Calculated properties

Measurements on VOCl (Pmmn) find a band gap of 2.0 eV (orthorhombic layered oxyhalide (FeOCl type), optical absorption).
Q: What does HSE give for VOCl (Pmmn)?
A: The calculated electronic band gap is 3.04 eV.

Task: estimate the HSEsol result for BaGa2Si2O8 (C2/c, No. 15).
Answer: a-axis length 13.415 Å, b 13.181 Å, lattice parameter c 8.687 Å and unit-cell angle β 100.79 °

Task: estimate the RPBE result for bixbyite gadolinium oxide.
Answer: spin magnetic moment of Gd 6.81 μB

Measurements on SbSeI (Pnma) find an optical gap of 1.66 eV (single crystal, 300 K, optical transmission).
Q: What does r²SCAN0 give for SbSeI (Pnma) (on the r2SCAN+rVV10 structure)?
A: The calculated electronic band gap is 2.79 eV.

Task: estimate the BLYP result for ZrAu2 (I4/mmm, No. 139).
Answer: spin magnetic moment of Zr 0.07 μB

Experiment gives Fe3O4 (Fd-3m) a volume of 10.58 Å³/atom (293 K, diffraction).
Q: What does HSEsol give for cubic iron(II,III) oxide?
A: The average volume per atom is 10.3 Å³ per atom.

In the lab, SmScO3 (Pnma) shows a = 5.759, b = 7.963, c = 5.528 Å (orthorhombic perovskite, Pnma setting, powder X-ray diffraction, on the paper's own axes).
Q: What does HSE give for perovskite samarium scandate?
A: The a-axis length is 5.760 Å, the b is 7.967 Å and the lattice parameter c is 5.508 Å.

Q: What does r²SCAN+D4 give for Ba3Sr2Ti5O15 (C2/m, No. 12)?
A: The enthalpy of formation is -3.47 eV atom⁻¹.

In the lab, Bi2O2Se (I4/mmm) shows a volume of 18.49 Å³/atom (diffraction).
Q: What does rVV10 give for bismuth oxyselenide (I4/mmm, No. 139)?
A: The average volume per atom is 19.5 Å³ per atom.

Experimentally, Ba3Ta2Se9 (P21/c) has a volume of 28.37 Å³/atom (273 K, diffraction).
Task: estimate the LAK result for Ba3Ta2Se9 (P21/c).
Answer: average volume per atom 30.8 Å³ per atom

Task: estimate the r²SCAN+rVV10 result for antifluorite diberyllium boride.
Answer: elastic constant C33 271 GPa, elastic constant C44 143 GPa and elastic constant C66 143 GPa

When CdCl2 (R-3m) is measured, the formation enthalpy is -389 kJ/mol (298 K).
Task: estimate the GGA-PBEsol result for cadmium chloride (R-3m, No. 166).
Answer: enthalpy of formation -1.15 eV atom⁻¹

Q: What does PBE0 give for MgIn2S4 (Imma)?
A: The effective isotropic shear modulus μ is 29.8 GPa, the tensile modulus (isotropic) is 79.0 GPa and the isotropic Poisson's ratio is 0.327.

Q: What does r²SCAN give for cuprous chromite (R-3m, No. 166) (remark: with HSE06's ε∞)?
A: The maximum phonon frequency at Γ with the non-analytical term correction is 769 cm-1.

Measurements on Co2FeSi (Fm-3m) find an ordered moment of 1.2 μB (L2_1 full Heusler, for Co, 300 K, XMCD at L2) and an ordered moment of 2.6 μB (L2_1 full Heusler, for Fe, 300 K, XMCD at L2).
Q: What does vdW-DF2 give for Co2FeSi (Fm-3m, No. 225)?
A: The spin magnetic moment of Co is 1.37 μB and the spin magnetic moment of Fe is 2.78 μB.

Experimentally, SrS (Fm-3m) has a smallest direct gap of 4.83 eV (NaCl structure, 2 K, at X).
Task: estimate the QSGW with the vertex result for rock-salt SrS (Fm-3m) (on the r2SCAN+rVV10 structure).
Answer: calculated direct gap E_g^dir 5.07 eV

Task: estimate the vdW-DF2 result for 211 MAX phase Ta2AlC.
Answer: enthalpy of formation -0.42 eV atom⁻¹

When Mg2Ge (Fm-3m) is measured, the band gap is 0.55 eV (polycrystal, thermal gap, extrapolated to 0 K).
Q: What does B3LYP give for antifluorite Mg2Ge (Fm-3m)?
A: The calculated electronic band gap is 1.23 eV.

In the lab, CuF2 (P21/c) shows a formation enthalpy of -128 kcal/mol (298 K).
Q: What does r²SCAN+D4 give for monoclinic copper(II) fluoride (P2_1/c, No. 14)?
A: The enthalpy of formation is -1.83 eV atom⁻¹.

Experiment gives FeNi3 (Pm-3m) an ordered moment of 2.97 μB (for Fe, neutron diffraction) and an ordered moment of 0.62 μB (for Ni, neutron diffraction).
Task: estimate the vdW-DF2 result for L12 FeNi3 (Pm-3m).
Answer: spin magnetic moment of Fe 2.92 μB and spin magnetic moment of Ni 0.68 μB

Q: What does rev-vdW-DF2 give for Heusler Pd2HfGa?
A: The enthalpy of formation is -0.73 eV atom⁻¹.

Task: estimate the rev-vdW-DF2 result for NaCl-type indium monotelluride (remark: without LO-TO splitting).
Answer: top zone-centre optical mode 85 cm-1

Q: What does HISS give for rhombohedral cesium germanium chloride (geometry: r2SCAN-rVV10)?
A: The calculated electronic band gap is 2.77 eV.

When AgBiP2Se6 (R-3) is measured, the smallest direct gap is 1.67 eV (at 20 K, by thermoreflectance, on a thin flake).
Q: What does DD-RSH-CAM with spin-orbit coupling give for AgBiP2Se6 (R-3, No. 148) (geometry: r2SCAN-rVV10)?
A: The calculated direct gap E_g^dir is 1.79 eV.

Q: What does B3LYP give for gadolinium scandate (Pnma, No. 62)?
A: The spin magnetic moment of Gd is 6.86 μB.

Q: What does OFR2 give for HfRh (Pm-3m, No. 221)?
A: The magnetic moment per atom is 0.00 μB/atom.

As measured, Ga2S3 (Cc) has a formation enthalpy of -516 kJ/mol (298 K, thermochemical tables).
Q: What does r²SCANh give for monoclinic gallium(III) sulfide?
A: The enthalpy of formation is -0.84 eV atom⁻¹.

Experimentally, TiAu2 (I4/mmm) has a volume of 16.74 Å³/atom (diffraction).
Q: What does rev-vdW-DF2 give for TiAu2 (I4/mmm, No. 139)?
A: The average volume per atom is 16.9 Å³ per atom.

Q: What does HISS give for α-antimony telluride (geometry: r2SCAN-rVV10)?
A: The calculated direct gap E_g^dir is 0.56 eV.

Experiment gives BaNd2ZnO5 (I4/mcm) a static permittivity of 22.6 (ceramic, microwave frequency).
Q: What does BLYP give for BaNd2ZnO5 (I4/mcm, No. 140)?
A: The low-frequency dielectric constant is 37.5.

Experiment gives ZnCr2Se4 (Fd-3m) an ordered moment of 3.04 μB (for Cr, 1.5 K, powder neutron diffraction).
Task: estimate the MS2 result for spinel ZnCr2Se4.
Answer: spin magnetic moment of Cr 2.76 μB

As measured, EuB6 (Pm-3m) has a C44 of 60 GPa (single crystal, 200 K, ultrasonic).
Q: What does GGA-PBEsol give for EuB6 (Pm-3m)?
A: The elastic constant C33 is 453 GPa, the elastic constant C44 is 62.2 GPa and the elastic constant C66 is 62.2 GPa.